Simulation summary

1. SnReS$_3$Se [P3m1, no. 156]: vdW-DF near-Fermi-level density of states (DOS, window half-width ≈ 0.2 eV) 0.463 states/eV per atom, degree of spin polarisation around E$_F$ 50.16 %, max. atomic spin moment m$_s$ 0.821 Bohr magnetons
2. Fe$_5$Co$_3$ [Im-3m, no. 229], +3% isotropic strain within the (111) plane: DFT (PBEsol) average volume per atom 11.5 A^3/atom
3. HfZr2N3 [P-3m1], -2% biaxial strain in the (0001) plane: DFT (PBEsol) average volume per atom 11.4 A^3/atom
4. MoPtNi [Imm2, no. 44], uniaxially strained by +1% along [001]: DFT (PBE) computed band gap 0.00 eV
5. In3GaSb4 [Pm]: PBEsol+D3(BJ) computed band gap 0.00 eV
6. cubic cesium lead bromide [Pm-3m, no. 221]: PET-OMAD-S+D3(BJ) (machine-learned potential) incompressibility 24 GPa [observed: CsPbBr3 (orthorhombic perovskite, Pnma): bulk modulus = 17.5 GPa (300 K, high-pressure synchrotron powder XRD)]
7. AuAsSn$_2$O$_6$ [Pmm2, no. 25]: MACE-MPA-0 (machine-learned potential) E$_{form}$ -1.10 eV atom⁻¹
8. Re$_2$Se$_3$Te [P3m1, no. 156], fixed W$_2$Se$_3$Te cell: DFT-LDA near-Fermi-level density of states (DOS, window half-width ≈ 0.2 eV) 0.860 states/eV per atom, max. atomic spin moment m$_s$ 0.000 Bohr magnetons
9. WZ aluminum arsenide: DFT-LDA average volume per atom 22.4 A^3/atom [observed: AlAs (F-43m): volume = 22.67 Å³/atom (diffraction)]
10. CaMn3Ir4O12 [Im-3]: PBE+U unit cell dimension a 7.644 Å
11. Ge2HfSnO6 [I4/m]: DFT (PBEsol) computed lowest direct band-gap energy E$_{dir}$ 1.877 eV
12. Zr$_2$Nb$_6$C$_3$N$_5$ [P3m1, no. 156]: DFT (PBE) average volume per atom 11.7 A^3/atom
13. rock-salt TlBr [Fm-3m], on the lattice of TlCl: PET-MAD-S 1.6 (machine-learned potential) elastic stiffness c11 72.55 GPa, elastic stiffness c12 9.18 GPa, elastic stiffness c44 -0.99 GPa
14. HfSiO$_4$ (hafnium silicate) [Imm2, no. 44], fixed GeSiO$_4$ cell: HSEsol computed band gap 6.00 eV [observed: unstrained HfSiO4 (amorphous): band gap = 6.0 eV]
15. LiRhPtBi [F-43m, no. 216], under 9 GPa: PET-OMat-S (machine-learned potential) average volume per atom 15.8 A^3/atom
16. ZnGeN$_2$ (zinc germanium nitride) [Ima2, no. 46], under 5 GPa: DFT (PBEsol) average volume per atom 12.5 A^3/atom [observed: ZnGeN2 (Pna21) at ambient pressure: volume = 11.40 Å³/atom (diffraction)]
17. SnMoSe$_2$Te$_2$ [P-6m2, no. 187]: rev-vdW-DF2 ρ$_{calc}$ 6.910 g/cm^3, average nearest-neighbor distance ⟨d$_{NN}$⟩ 2.759 Å, unit cell dimension a 3.684 Å, lattice parameter c 12.83 Å, average of the 6 shortest interatomic distances from the Sn site 2.759 Å
18. chalcopyrite zinc tin phosphide [I-42d, no. 122], uniaxial [001] strain of +3%, laterally clamped: PBE+D3(BJ) computed band gap 0.67 eV [observed: unstrained ZnSnP2 (chalcopyrite, I-42d): band gap = 1.45 eV]
19. Cr$_2$In [I4/mmm, no. 139]: PET-MAD-S 1.6 (machine-learned potential) average volume per atom 14.6 A^3/atom
20. CaAl$_2$TiO$_6$ [R32, no. 155]: MACE-MPA-0 (machine-learned potential) E$_{form}$ -3.00 eV atom⁻¹
21. InScN$_2$ [P4/mmm, no. 123]: DFT-LDA lowest zone-center optical phonon frequency (negative if imaginary) 149.1 cm-1
22. NiSc [Pm-3m, no. 221]: rSCAN near-Fermi-level density of states (DOS, window half-width ≈ 0.2 eV) 0.620 states/eV per atom, Fermi velocity averaged over the Fermi surface 6.483 10⁵ m/s
23. Ga4Al4As7Sb [Pm]: PET-MAD-S 1.6 (machine-learned potential) E$_{form}$ -0.49 eV atom⁻¹
24. wurtzite SiGe [P6$_3$mc, no. 186], uniaxial [0001] strain of -3.6%, laterally clamped: MACE-MPA-0 (machine-learned potential) lowest zone-center optical phonon frequency (negative if imaginary) 89.56 cm-1